hexagonal InGaO₃ (space group P6₃/mmc) was studied in r²SCAN for the defects, against the other code's G0W0 band edges, where its p-type pinning level above the G0W0 valence band edge equals 1.63 eV and its n-type doping limit below the G0W0 CBM equals -1.63 eV.
Within r²SCAN+rVV10, MgSb₄Te₇ (space group P3̄m1) is found to have a mass per unit volume of 6.08 g/cc, an E_compound − E_competing phases of 9 meV per atom and an energy of cohesion of 2.79 eV per atom.
Rb₂₄SrCd₇I₄₀ (space group I4̄m2) was studied in HSEsol, where its calculated band gap equals 3.56 eV.
Within r²SCAN+rVV10, ErFeRu (space group Imma) is found to have a mean atomic volume of 16.6 A^3/atom.
Within r²SCAN+rVV10, against HSE06's band edges, Ag replacing Cd in Cd₂SnSiAs₄ (space group I4̄) is found to have an acceptor ionisation energy (E_A − E_V) of 0.35 eV, a deepest defect energy level (above the VBM or below the CBM, whichever is closer) of 0.35 eV, a defect PL peak position of 0.49 eV and a classical capture barrier of 0.84 eV.
Tl replacing Cd in HgCd₃S₄ (space group P4̄3m) was studied in r²SCAN+rVV10, against HSE06's band edges, where its depth of the donor charge transition level from the CBM equals 0.11 eV and its deepest defect energy level (above the VBM or below the CBM, whichever is closer) equals 0.11 eV.
The (101̄7) facet of Hf₈C₄N (space group R3̄m) was studied in r²SCAN, where its surface energy equals 2.23 J m-2.
The (102) facet of chalcopyrite MgSiP₂ (space group I4̄2d) was studied in r²SCAN (remark: on (102), next to P and Si), where its DFT-r2SCAN energy of side-by-side H₂ dissociation products equals -1.38 eV.
Nb2Se (space group C2/m) was studied in PBEsol, where its mean atomic volume equals 18.2 A^3/atom. In experiments on it, the volume is 18.51 Å³/atom (diffraction).
Within HSE06, Cu₂Hg₃S₄ (space group C2/c) is found to have a calculated minimum direct band gap of 0.78 eV and a calculated energy gap including spin-orbit interaction of 0.80 eV.
Within r²SCAN, InAsO₃ (space group R3m) is found to have a mass per unit volume of 5.07 g/cc, an E_compound − E_competing phases of 39 meV per atom and an energy of cohesion of 4.28 eV per atom.
Within r²SCAN, La2Ni4GaSi3 (space group P4mm) is found to have a calculated band gap of 0.00 eV.